Formula, Space group, System, lab value, Theory, Result
W2S3Te, P-3m1, -, -, PBE+D3(BJ), unit cell dimension a 3.234 Å; lattice constant c 25.14 Å; density ρ 8.623 g/cm^3; mean nearest-neighbour (NN) spacing 2.466 Å
Sc6NiTe2, P-62m, [11-20] axis strained uniaxially by -2.4%, "unstrained Sc6NiTe2 (P-62m): a = 7.741 Å (polycrystal, 295 K, powder X-ray diffraction)", GGA-PBEsol, unit cell dimension a 7.709 Å; lattice constant c 3.706 Å; density ρ 5.176 g/cm^3; mean nearest-neighbour (NN) spacing 2.778 Å; shortest Ni–neighbor distance in the first coordination shell 2.572 Å; maximum first-shell bond length around nickel 2.662 Å
PbCdS2, Cm, [001] axis strained uniaxially by -1.5%, -, GGA-PBE, unit cell dimension a 21.17 Å; unit cell dimension b 4.090 Å; lattice constant c 6.942 Å; density ρ 6.728 g/cm^3; mean nearest-neighbour (NN) spacing 2.796 Å; shortest Pb–neighbor distance in the first coordination shell 2.907 Å
MgBe2P2, P-3m1, -2.4% uniaxial strain along [11-20], "unstrained MgBe2P2 (P-3m1): a = 3.65, c = 6.222 Å (Guinier X-ray powder diffraction)", DFT-LDA, unit cell dimension a 3.594 Å; lattice constant c 6.154 Å; density ρ 2.554 g/cm^3; mean nearest-neighbour (NN) spacing 2.251 Å; shortest Be–neighbor distance in the first coordination shell 2.157 Å; maximum first-shell bond length around beryllium 2.206 Å
BiPd, Cmc2_1, -, "a = 8.707, b = 7.203, c = 10.662 Å (diffraction, on the paper's own axes); BiPd (sobolevskite, P63/mmc): density 11.88 g/cm³ (X-ray density)", GGA-PBE, unit cell dimension a 8.923 Å; unit cell dimension b 7.321 Å; lattice constant c 10.77 Å; density ρ 11.91 g/cm^3; mean nearest-neighbour (NN) spacing 2.899 Å; shortest Bi–neighbor distance in the first coordination shell 2.892 Å
Bi2SbSe3, P3m1, -, -, PBE+D3(BJ), unit cell dimension a 4.182 Å; lattice constant c 22.45 Å; density ρ 7.586 g/cm^3; mean nearest-neighbour (NN) spacing 2.909 Å; shortest Bi–neighbor distance in the first coordination shell 2.871 Å; maximum first-shell bond length around bismuth 3.071 Å
γ′-tetrairon mononitride, -, nonmagnetic calculation, "Fe4N (roaldite, γ', Pm-3m): density 7.21 g/cm³; Fe4N (γ, Pm-3m): a = 3.799 Å (powder, in multiphase product, ammonia at 450 C, X-ray diffraction)", GGA-PBE, unit cell dimension a 3.664 Å; density ρ 8.013 g/cm^3; mean nearest-neighbour (NN) spacing 1.984 Å
MoReS3Se, P3m1, -, -, PBE+D3(BJ), unit cell dimension a 3.211 Å; lattice constant c 12.01 Å; density ρ 7.080 g/cm^3; mean nearest-neighbour (NN) spacing 2.417 Å
LaH2F, P6/mmm, [11-20] axis strained uniaxially by -3%, -, GGA-PBEsol, unit cell dimension a 4.143 Å; lattice constant c 4.618 Å; density ρ 3.950 g/cm^3; mean nearest-neighbour (NN) spacing 2.313 Å; shortest F–neighbor distance in the first coordination shell 2.309 Å; maximum first-shell bond length around fluorine 2.309 Å
MoHf2C3, P6_3mc, [11-20] axis strained uniaxially by +3%, -, GGA-PBEsol, unit cell dimension a 3.528 Å; lattice constant c 15.50 Å; density ρ 9.475 g/cm^3; mean nearest-neighbour (NN) spacing 2.053 Å; shortest Hf–neighbor distance in the first coordination shell 2.120 Å; maximum first-shell bond length around hafnium 2.293 Å
HfIr3Rh3As4, Amm2, -, -, GGA-PBE, unit cell dimension a 3.738 Å; unit cell dimension b 7.314 Å; lattice constant c 12.81 Å; density ρ 12.93 g/cm^3; mean nearest-neighbour (NN) spacing 2.479 Å; shortest Ir–neighbor distance in the first coordination shell 2.389 Å
InCu3O2, Pmma, at 4 GPa, -, r2SCAN meta-GGA, unit cell dimension a 7.406 Å; unit cell dimension b 5.647 Å; lattice constant c 4.114 Å; density ρ 6.514 g/cm^3; mean nearest-neighbour (NN) spacing 1.923 Å; shortest In–neighbor distance in the first coordination shell 2.333 Å
Fe2NiF6, P4_2/mnm, -, -, PBE+U, unit cell dimension a 4.774 Å; lattice constant c 9.731 Å
PdNi, R-3m, started as R-3m, -, GGA-PBE, unit cell dimension a 2.690 Å; lattice constant c 25.54 Å; density ρ 10.28 g/cm^3; mean nearest-neighbour (NN) spacing 2.536 Å; d_min(Pd–any atom) 2.632 Å
Ga2AlP3, I-4m2, -, -, GGA-PBEsol, unit cell dimension a 3.855 Å; lattice constant c 16.33 Å; density ρ 3.548 g/cm^3; mean nearest-neighbour (NN) spacing 2.359 Å
Mg2Cd2Se3Te, P3m1, +3.6% (0001) biaxial strain, -, GGA-PBE, unit cell dimension a 4.564 Å; lattice constant c 13.88 Å; density ρ 4.232 g/cm^3; mean nearest-neighbour (NN) spacing 2.666 Å; shortest Te–neighbor distance in the first coordination shell 2.801 Å; maximum first-shell bond length around tellurium 2.878 Å
technetium mononitride, Pm-3m, at 6 GPa, -, GGA-PBE, unit cell dimension a 4.008 Å; density ρ 8.661 g/cm^3; mean nearest-neighbour (NN) spacing 2.004 Å; shortest Tc–neighbor distance in the first coordination shell 2.004 Å; maximum first-shell bond length around technetium 2.004 Å; volumetric change -1.747 %
Cd2SeTe, C222, C222 order, -, r2SCAN meta-GGA, unit cell dimension a 6.345 Å; unit cell dimension b 19.03 Å; lattice constant c 6.348 Å; density ρ 5.608 g/cm^3; mean nearest-neighbour (NN) spacing 2.707 Å
La7Mn2Zn, P4/mbm, -, -, GGA-PBE, unit cell dimension a 12.41 Å; lattice constant c 3.923 Å
In3AuSn, Cm, -, -, GGA-PBE, unit cell dimension a 6.640 Å; unit cell dimension b 3.715 Å; lattice constant c 10.95 Å; density ρ 8.307 g/cm^3; mean nearest-neighbour (NN) spacing 2.970 Å; β angle of the conventional unit cell 102.3 degrees
WMo7N8, P2/m, -, -, GGA-PBE, unit cell dimension a 4.957 Å; unit cell dimension b 2.857 Å; lattice constant c 11.44 Å; density ρ 9.918 g/cm^3; mean nearest-neighbour (NN) spacing 2.166 Å; β angle of the conventional unit cell 90.00 degrees
CoNi3Ge2Si2, Pm, -3% uniaxial strain along [010], -, GGA-PBEsol, unit cell dimension a 5.335 Å; unit cell dimension b 3.180 Å; lattice constant c 5.806 Å; density ρ 7.359 g/cm^3; mean nearest-neighbour (NN) spacing 2.286 Å; shortest Co–neighbor distance in the first coordination shell 2.272 Å
rubidium iron tetrafluoride, P4/mmm, -, -, r2SCAN meta-GGA, unit cell dimension a 3.882 Å; lattice constant c 6.411 Å; density ρ 3.734 g/cm^3; mean nearest-neighbour (NN) spacing 2.098 Å; shortest Rb–neighbor distance in the first coordination shell 3.046 Å; maximum first-shell bond length around rubidium 3.046 Å
In4TeSeS2, -, "sheet, +2% uniaxial strain in its plane, at right angles to a shortest lattice vector", -, r2SCAN meta-GGA, unit cell dimension a 4.019 Å; unit cell dimension b 7.092 Å; mean nearest-neighbour (NN) spacing 2.598 Å; out-of-plane distance between the outermost atoms 5.552 Å; shortest Te–neighbor distance in the first coordination shell 2.814 Å; maximum first-shell bond length around tellurium 2.835 Å